Simulation summary

Crystal & Symmetry & System & lab value & Method & Remark & Result \\
\hline
Ca2Fe2O5 & Ima2 & - & - & hybrid DFT (HSE06) & - & net spin moment 0.00 μB per atom \\
hexagonal ErGaO₃ & - & - & - & DFT (r2SCAN) & 4f levels left out & calculated Eg 3.68 eV \\
Mg2CdSe3 & Cc & - & - & hybrid DFT (HSE06) & - & calculated Eg (direct) 2.85 eV; bandgap calculated with spin–orbit coupling (SOC) 2.72 eV \\
Bi2TiO5 & Cmc21 & - & - & hybrid DFT (HSE06) & - & calculated Eg 4.04 eV \\
ordered HgSe₀.₂₅S₀.₇₅ & Pmn2₁ & - & - & r²SCAN+rVV10 & - & bulk modulus B 56 GPa \\
Ba₂SiSe₂S₂ & P2₁/m & - & - & DFT (r2SCAN) & - & ε∞ (r2SCAN) 4.70 \\
FeSi₂ & Cmce & spin polarisation off & FeSi2 (β, Cmce): band gap 0.85 eV (direct) & r²SCAN+rVV10 & - & calculated Eg 0.97 eV \\
Ga2V3O8 & C2/c & - & - & r²SCAN+U & the magnetic order is undecided & highest magnetic moment on any atom 1.48 Bohr magnetons; saturation magnetization 0.08 T; ferromagnetic stabilization energy relative to the lowest competing magnetic order -22 meV per magnetic atom \\
GeNb₃Te₆ & Pnma & - & - & r²SCAN+D4 & - & bulk modulus B 35 GPa \\
Ni₃B(1 1 0) surface & Pnma & spin polarisation off & - & r²SCAN+rVV10 & - & surface energy per unit area 2.91 J m⁻² \\
SrSc4Pt5 & P4/mmm & neutral Sc vacancy & - & DFT (r2SCAN) & - & change in net spin moment caused by a single vacancy 0.00 Bohr magnetons \\
Ba₂TaN₃ & C2/c & - & - & DFT (r2SCAN) & - & D_calc 6.79 g/cm3; E_hull (compound itself excluded from the hull) -256 meV per atom; cohesive energy Ec 5.72 eV atom⁻¹ \\
CdZn4S5 & P3m1 & (10-10) surface & - & DFT (r2SCAN) & - & surface energy per unit area 0.45 J m⁻² \\
tetragonal LaBiOS₂ & - & - & band gap 1.1 eV (layered BiS2-type, ceramic, 300 K, ultraviolet photoemission), band gap 1.0 eV (tetragonal layered, CeOBiS2 type, powder, diffuse reflectance) & hybrid DFT (HSE06) & - & calculated Eg (direct) 1.25 eV; bandgap calculated with spin–orbit coupling (SOC) 0.68 eV \\
Ta7Mo5 & P4/mmm & - & - & DFT (r2SCAN) & - & net spin moment 0.00 μB per atom \\
orthorhombic Pt₃Si(0 3 1) surface & - & - & - & DFT (PBEsol) & - & surface energy per unit area 1.78 J m⁻² \\